SrCeO3 (Pnma): calculated and measured properties

### Density
| source | value | notes |
|---|---|---|
| experiment | 5.81 g/cm³ | orthorhombic perovskite, 298 K, theoretical density from lattice parameters, X-ray diffraction |
| r²SCAN+rVV10 | 5.8 g/cm³ | calculated |
| DFT (r2SCAN) | 5.74 g/cm³ | calculated |
| DFT (PBE) | 5.64 g/cm³ | calculated |
| hybrid DFT (HSE06) | 5.81 g/cm³ | calculated |
| DFT (PBEsol) | 5.86 g/cm³ | calculated |
| HSEsol | 5.96 g/cm³ | calculated |

### Bulk modulus
| source | value | notes |
|---|---|---|
| experiment | 110.1 GPa | orthorhombic perovskite (Pbnm), powder, equation of state |
| experiment | 110 GPa | GdFeO3-type perovskite, isothermal, from high-pressure compression |
| DFT (PBEsol) | 122 GPa | calculated |
| r²SCAN+rVV10 | 126 GPa | calculated |
| DFT (r2SCAN) | 123 GPa | calculated |

### Formation energy
| source | value | notes |
|---|---|---|
| experiment | -1687 kJ/mol, or -3.497 eV/atom | formation enthalpy, 298.15 K, solution calorimetry in HCl + KI |
| HSEsol | -3.306 eV/atom | calculated |
| DFT (PBEsol) | -3.221 eV/atom | calculated |
| hybrid DFT (HSE06) | -3.204 eV/atom | calculated |
| DFT (PBE) | -3.172 eV/atom | calculated |
| DFT (r2SCAN) | -3.429 eV/atom | calculated |
| r²SCAN+rVV10 | -3.475 eV/atom | calculated |